HSE06 gives Sr$_{8}$RuRh$_{3}$ (Pm$\bar{3}$m, no. 221) a mean atomic volume of 32.5 A^3/atom.
GGA-PBEsol predicts that LaFe$_{2}$In$_{2}$B (P4/mmm, no. 123) has a mean atomic volume of 16.7 A^3/atom.
HSE06 gives CsNa$_{4}$CuO$_{2}$Se (P4/mmm, no. 123) a mean atomic volume of 23.6 A^3/atom.
r²SCAN predicts that Ca5Au2O8 (I4/mmm) has a mean atomic volume of 13.1 A^3/atom.
HSEsol+SOC predicts that Pt$_{3}$CuAl$_{2}$ (P4/mmm, no. 123) has a mean atomic volume of 13.7 A^3/atom.
GGA-PBEsol gives Cs$_{5}$H$_{3}$F$_{2}$ (C2/m, no. 12) (+2.4% isotropic strain within the (001) plane) a mean atomic volume of 29.5 A^3/atom.
PET-OMAD-S (machine-learned potential) predicts that SrMg2O3 (Immm) has a mean atomic volume of 12.2 A^3/atom.
GGA-PBEsol predicts that Mg$_{2}$Zn$_{2}$Se$_{3}$Te (R3m, no. 160) has a mean atomic volume of 25.6 A^3/atom.
HSE06 gives molybdenum triselenide (Im$\bar{3}$, no. 204) a mean atomic volume of 21.2 A^3/atom.
SevenNet-l3i5 (machine-learned potential) gives Ba$_{2}$Cd$_{4}$P$_{2}$SbAs (I4mm, no. 107) a mean atomic volume of 32.3 A^3/atom.
HSE06 gives Sc$_{4}$Au$_{6}$CuAg (I4mm, no. 107) a mean atomic volume of 18.1 A^3/atom.
r²SCAN predicts that SrLa$_{2}$SnO$_{6}$ (R$\bar{3}$, no. 148) ([11$\bar{2}$0] axis strained uniaxially by -4.5%) has a mean atomic volume of 15.4 A^3/atom.
LDA gives BaZnInGa$_{2}$ (Imm2, no. 44) a mean atomic volume of 22.2 A^3/atom.
GGA-PBEsol predicts that Sr2ZnCd3Al2Si2 (C2) has a mean atomic volume of 21.6 A^3/atom.
PET-OMat-S (machine-learned potential) predicts that B$_{4}$P$_{3}$Sb (Amm2, no. 38) ([100] axis strained uniaxially by -0.75%) has a mean atomic volume of 13.3 A^3/atom.
HISS predicts that Ba$_{2}$CuO$_{3}$ (Immm, no. 71) has a mean atomic volume of 16.8 A^3/atom.
r²SCAN predicts that Sc$_{2}$SiTe (R3m, no. 160) has a mean atomic volume of 23.4 A^3/atom.
GFN1-xTB (tight binding) gives Ge$_{3}$Si$_{11}$ (R3m, no. 160) a mean atomic volume of 22.4 A^3/atom.
r2SCAN+SOC predicts that ScRhZnAu (Pmmm, no. 47) has a mean atomic volume of 15.9 A^3/atom.
PET-OMAD-S (machine-learned potential) gives M-YTaO4 (C2/c) a mean atomic volume of 12.1 A^3/atom. Measurements on YTaO4 (P2/c) find a volume of 12.22 Å³/atom (diffraction).
r²SCAN predicts that In3AlP3Sb (R3m) has a mean atomic volume of 26.4 A^3/atom.
r²SCAN gives Ni$_{5}$GeSn (P4/mmm, no. 123) a mean atomic volume of 13.0 A^3/atom.
HSE06 predicts that beta-barium hexafluorozirconate (+1.5% isotropic strain within the (001) plane) has a mean atomic volume of 15.3 A^3/atom. Measurements on unstrained BaZrF6 (Cmme) find a volume of 15.02 Å³/atom (293 K, diffraction).
r2SCAN50 gives strontium plumbate (I4/mcm, no. 140) a mean atomic volume of 14.0 A^3/atom. Experiment gives SrPbO3 (Pnma) a volume of 14.54 Å³/atom (diffraction).